Simulation summary

formula, symmetry, system, theory, remark, result, experiment
Co3NiSi4, R3, -, DFT-PBE, -, density of states within about 0.2 eV of the Fermi energy 0.384 states/eV per atom, -
WMoO6, Fm-3m, -, PET-OMat-S (machine-learned potential), -, incompressibility 205 GPa, -
CuPt-ordered InGaP2, R3m, -, RPBE, -, mean atomic volume 24 A^3/atom, -
ZrMoSe4, -, "2D sheet, uniaxially strained in-plane by +2%, normal to a shortest lattice vector, remaining dimensions unchanged", DFT-PBEsol, -, workfunction 5.7 eV, -
β-Ge3N4, P63/m, -, DFT-r2SCAN, without LO-TO splitting, highest optical phonon frequency at Γ 916 cm⁻¹, "Ge3N4 (Fd-3m): highest zone-centre phonon 854 cm⁻¹ (polycrystal, Raman)"
YScAlN3, Imm2, -, DFT-PBE, doubtful, me* 0.29 m0, -
Pb2Zn3S4Se, R3m, -, DFT-PBEsol, -, ΔHf -0.5 eV per atom, -
InAsS2, P-6m2, -, PET-MAD-S 1.6 (machine-learned potential), without LO-TO splitting, highest optical phonon frequency at Γ 334 cm⁻¹, -
PtRu5, Pmmm, same cell size and shape as PtNi5, DFT-PBE, -, density of states within about 0.2 eV of the Fermi energy 0.833 states/eV per atom, -
MnCoFe3Ni3, P-4m2, -, SevenNet-l3i5 (machine-learned potential), not the ground state, ΔHf 0.0 eV per atom, -
Sr2BiNbO6, Pmm2, -, DFT-PBE, -, me* 1.83 m0, -
Al2Se3, R3, +1.5% biaxial strain in the (0001) plane, SevenNet-0 (machine-learned potential), -, total energy per atom referenced to zero strain 2.125 meV per atom; half-trace of the in-plane stress tensor (compression negative) 0.852 GPa, -
zinc-blende niobium nitride, -, -, SevenNet-0 (machine-learned potential), -, mean atomic volume 14 A^3/atom, NbN (Fm-3m): volume 10.47 Å³/atom (diffraction)
InP, P-6m2, -, DFT-HSE06, -, theoretical band-gap energy 0.0 eV, "InP (phase not stated): band gap 1.35 eV (direct, unstrained)"
In5P3As2, R3m, -, PET-OMat-S (machine-learned potential), -, mean atomic volume 28 A^3/atom, -
MoVSe4, P-6m2, (0001) in-plane biaxial strain of -2.25%, DFT-HSE06, -, magnetization M 0.2 μB per atom, -
Bi2RuAlO6, R-3, -, SevenNet-l3i5 (machine-learned potential), without LO-TO splitting, highest optical phonon frequency at Γ 669 cm⁻¹, -
Ba3SrZr2Nb2O12, I4mm, +1% uniaxial deformation along [001], PET-OMAD-S (machine-learned potential), -, mean atomic volume 14 A^3/atom, -
CdHgTe2, P-4m2, under an applied pressure of 3 GPa, DFT-HSE06, -, theoretical band-gap energy 0.8 eV, -
YGa3, Pm-3m, -, MACE-MPA-0 (machine-learned potential), -, isotropic shear modulus μ (Hill approximation) 40.62 GPa; E_VRH 100.2 GPa; c11 107.3 GPa; c12 40.14 GPa; c44 46.12 GPa; Voigt-Reuss-Hill Poisson ratio ν_VRH 0.233, -
Na3BrI2, P-3m1, "+3% biaxial strain in the (0001) plane, other dimensions held", DFT-PBE, without LO-TO splitting, highest optical phonon frequency at Γ 164 cm⁻¹, -
ZrTi3Si3Ge, Pm, -1.5% biaxial strain in the (010) plane, PW91, -, density of states within about 0.2 eV of the Fermi energy 0.278 states/eV per atom, -
WMoS3Te, P21/m, -, vdW-DF-C09, -, theoretical minimum direct band gap 1.115 eV, -
InGaSe2, I222, (001) in-plane biaxial strain of +0.75%, PET-OMAD-S (machine-learned potential), -, mean atomic volume 25 A^3/atom, -